Experimentally, PbS0.5Se0.5 (alloy, Fm-3m) has a band gap of 0.33 eV (300 K). revPBE gives ordered PbS0.5Se0.5 (R-3m, No. 166) a calculated largest spacing between adjacent energy levels near the Fermi level of 0.287 eV and a calculated E_gap (HOMO-LUMO) of 0.287 eV.
In experiments on Al0.5In0.5N (alloy, wurtzite, P63mc), the optical gap is 2.56 eV (film, sputtered on sapphire, degenerate n-type 10^20-10^21 cm-3, Burstein-Moss shifted). mBJ gives S substituting for N (site 6 of 6) in InAlN2 (Cm) (1 in 18) a calculated largest spacing between adjacent energy levels near the Fermi level of 1.959 eV and a calculated E_gap (HOMO-LUMO) of 0.000 eV.
r2SCAN meta-GGA predicts that HfSn2S6 (C2/m, No. 12) has a calculated largest spacing between adjacent energy levels near the Fermi level of 0.861 eV and a calculated E_gap (HOMO-LUMO) of 0.861 eV.
HSE06 hybrid DFT gives ordered In0.75Al0.25N (P3m1, No. 156) a calculated largest spacing between adjacent energy levels near the Fermi level of 1.295 eV and a calculated E_gap (HOMO-LUMO) of 1.295 eV.
DFT (PBEsol) gives ordered Ge0.5Si0.5O2 (P-421m, No. 113) a calculated largest spacing between adjacent energy levels near the Fermi level of 2.529 eV and a calculated E_gap (HOMO-LUMO) of 2.529 eV.
In experiments on InS (Pnnm), the band gap is 2.07 eV (orthorhombic, 4.2 K). DFT-LDA predicts that InS (Pnnm) (remark: doubtful: it relaxed to a cell whose proportions differ from the given one's by over 8%) has a calculated largest spacing between adjacent energy levels near the Fermi level of 0.645 eV and a calculated E_gap (HOMO-LUMO) of 0.645 eV.
DFT (PBEsol) gives an O atom occupying a F lattice site in ordered Sr0.25Ca0.75F2 (Pm-3m, No. 221) (doped with 6.25% oxygen) a calculated largest spacing between adjacent energy levels near the Fermi level of 5.191 eV and a calculated E_gap (HOMO-LUMO) of 0.608 eV.
In the lab, undoped WO3 (phase not stated) shows a band gap of 2.8 eV (orthorhombic). r2SCAN meta-GGA gives a Mo atom occupying a W lattice site in α-tungstic oxide (P4/ncc, No. 130) (site fraction 1/8) (remark: doubtful: the cells may differ in a second way, such as a distortion that only some of them made, so their differences needn't come from the stated change) a calculated largest spacing between adjacent energy levels near the Fermi level of 1.582 eV and a calculated E_gap (HOMO-LUMO) of 1.582 eV.
WC predicts that rhombohedral LaOF (R-3m) has a calculated largest spacing between adjacent energy levels near the Fermi level of 4.236 eV and a calculated E_gap (HOMO-LUMO) of 4.236 eV.
optB88-vdW predicts that Ga8GeAs7 (P-4m2, No. 115) (long dopant–dopant distance) has a calculated largest spacing between adjacent energy levels near the Fermi level of 0.248 eV and a calculated E_gap (HOMO-LUMO) of 0.000 eV.
Measurements on Ga0.5Al1.5O3 (alloy, R-3c) find a band gap of 7.88 eV (film, XPS energy-loss onset). PBEsol+D3 predicts that ordered Ga0.5Al1.5O3 (R3, No. 146) has a calculated largest spacing between adjacent energy levels near the Fermi level of 4.791 eV and a calculated E_gap (HOMO-LUMO) of 4.791 eV.
HSE06 hybrid DFT gives InGa2Al2As5 (Cm) a calculated largest spacing between adjacent energy levels near the Fermi level of 1.087 eV and a calculated E_gap (HOMO-LUMO) of 1.087 eV.
HSE06 hybrid DFT predicts that a neutral Si vacancy (site 1 of 3) in SnSiC2 (P3m1) (36-atom cell) (remark: doubtful: the moment doesn't fit the electron count, so bands are partly filled on this k-mesh) has a calculated largest spacing between adjacent energy levels near the Fermi level of 0.308 eV, a calculated E_gap (HOMO-LUMO) of 0.000 eV, a total spin moment ms of the cell of 2.412 μ_B and a largest single-site spin moment (m_max) of 0.387 μ_B.
HSE06 hybrid DFT predicts that HfSiC2 (R3m) has a calculated largest spacing between adjacent energy levels near the Fermi level of 2.044 eV and a calculated E_gap (HOMO-LUMO) of 2.044 eV.
PBE0 predicts that In2AlSb2As (P3m1, No. 156) has a calculated largest spacing between adjacent energy levels near the Fermi level of 0.912 eV and a calculated E_gap (HOMO-LUMO) of 0.912 eV.
Measurements on WSe2 (P63/mmc) find a band gap of 1.2 eV (n-type). r2SCAN meta-GGA gives a neutral Se self-interstitial in tungsten diselenide (P63/mmc, No. 194) (biaxial ε∥ = -1.2% on (0001), 24 atoms/cell) a calculated largest spacing between adjacent energy levels near the Fermi level of 0.203 eV and a calculated E_gap (HOMO-LUMO) of 0.000 eV.
r2SCAN meta-GGA predicts that a neutral Sn-site vacancy in NaSnSb (P63mc, No. 186) (simulation box of 24 atoms) has a calculated largest spacing between adjacent energy levels near the Fermi level of 0.263 eV.
PBEsol+D3 predicts that a neutral N-site vacancy (site 4 of 4) in MgZnSi2N4 (Pc, No. 7) (simulation box of 32 atoms) has a calculated largest spacing between adjacent energy levels near the Fermi level of 1.732 eV and a calculated E_gap (HOMO-LUMO) of 0.274 eV.
r2SCAN meta-GGA gives a Ge atom occupying a Ga lattice site in ordered Ga0.5Al0.5Sb (R3m, No. 160) (site fraction 1/7) a calculated largest spacing between adjacent energy levels near the Fermi level of 0.216 eV and a calculated E_gap (HOMO-LUMO) of 0.000 eV.
DFT (PBEsol) gives a neutral Sb vacancy in In4PAs2Sb (Pmm2) (32-atom cell) a calculated largest spacing between adjacent energy levels near the Fermi level of 0.214 eV and a calculated E_gap (HOMO-LUMO) of 0.000 eV.
DFT (PBE) gives a neutral Zr-site vacancy in ZrSeF2 (P4/mmm, No. 123) (simulation box of 32 atoms) a calculated largest spacing between adjacent energy levels near the Fermi level of 1.010 eV and a calculated E_gap (HOMO-LUMO) of 1.010 eV.
DFT (PBE) gives In substituting for Si (site 5 of 5) in GeSi5N8 (Pm) (1 in 15) (remark: doubtful: the moment doesn't fit the electron count, so bands are partly filled on this k-mesh) a calculated largest spacing between adjacent energy levels near the Fermi level of 3.494 eV and a calculated E_gap (HOMO-LUMO) of 0.000 eV.
GLLB-SC predicts that a Ge atom occupying a Si lattice site (site 1 of 2) in HfZrSi2O8 (I-4, No. 82) (site fraction 1/4) has a calculated largest spacing between adjacent energy levels near the Fermi level of 7.288 eV and a calculated E_gap (HOMO-LUMO) of 7.288 eV.
As measured, SiC (F-43m) has a band gap of 2.3 eV (3C, indirect). PBE0 predicts that 3C-silicon carbide has a calculated largest spacing between adjacent energy levels near the Fermi level of 2.989 eV and a calculated E_gap (HOMO-LUMO) of 2.989 eV.
DFT (PBEsol) gives a neutral Ga antisite on the Mg site in MgGa2GeN4 (Pmm2, No. 25) (simulation box of 32 atoms) a calculated largest spacing between adjacent energy levels near the Fermi level of 1.054 eV and a calculated E_gap (HOMO-LUMO) of 0.000 eV.
HSE06@PBE gives a 2D sheet of Bi3SbTe6 a calculated largest spacing between adjacent energy levels near the Fermi level of 1.237 eV and a calculated E_gap (HOMO-LUMO) of 1.237 eV.
HSE06 hybrid DFT gives ordered MgTe0.25Se0.75 (R3m, No. 160) (ε_biaxial = -3%, strain plane (0001) in the ordered-cell basis) a calculated largest spacing between adjacent energy levels near the Fermi level of 2.190 eV and a calculated E_gap (HOMO-LUMO) of 2.190 eV.
GFN1-xTB (tight binding) predicts that a P atom occupying a Si lattice site in ordered Si0.25Ge0.75 (P-4m2, No. 115) (site fraction 1/8) has a calculated largest spacing between adjacent energy levels near the Fermi level of 0.314 eV and a calculated E_gap (HOMO-LUMO) of 0.000 eV.
HSE06 hybrid DFT predicts that a neutral Al-site vacancy (next to 3 C and 2 O) in aluminum monoxycarbide (P-6m2, No. 187) (simulation box of 32 atoms) has a calculated largest spacing between adjacent energy levels near the Fermi level of 1.243 eV and a calculated E_gap (HOMO-LUMO) of 0.000 eV.
HSE06@PBE gives In2GaP2As (Imm2, No. 44) a calculated largest spacing between adjacent energy levels near the Fermi level of 1.429 eV and a calculated E_gap (HOMO-LUMO) of 1.429 eV.
In the lab, ZrSiO4 (I41/amd) shows a band gap of 6.5 eV (body-centred tetragonal, approximate). HSE06@PBE gives zircon (ZrSiO4) a calculated largest spacing between adjacent energy levels near the Fermi level of 6.976 eV and a calculated E_gap (HOMO-LUMO) of 6.976 eV.
In experiments on ZrGeTe4 (Cmc21), the band gap is 0.5 eV (photoresponse onset). mBJ gives ZrGeTe4 (Cmc21, No. 36) a calculated largest spacing between adjacent energy levels near the Fermi level of 0.659 eV and a calculated E_gap (HOMO-LUMO) of 0.659 eV.